Al9NbTa2 (space group Fmmm, #69) was studied in MACE-MPA-0 (machine-learned potential), where its atomic volume equals 15.3 Å^3/atom.
In the lab, Ni2CuSn (Fm-3m) shows a volume of 13.05 Å³/atom (diffraction). Within LDA, Ni2CuSn (space group I-4m2) is found to have an atomic volume of 12.4 Å^3/atom.
Within vdW-DF, PdY2Ge (space group Amm2, #38) is found to have an atomic volume of 23.9 Å^3/atom.
In the lab, YSeF (Pnma) shows a volume of 21.28 Å³/atom (diffraction). YSeF (space group P-6m2, #187) was studied in r²SCAN, where its atomic volume equals 18.3 Å^3/atom.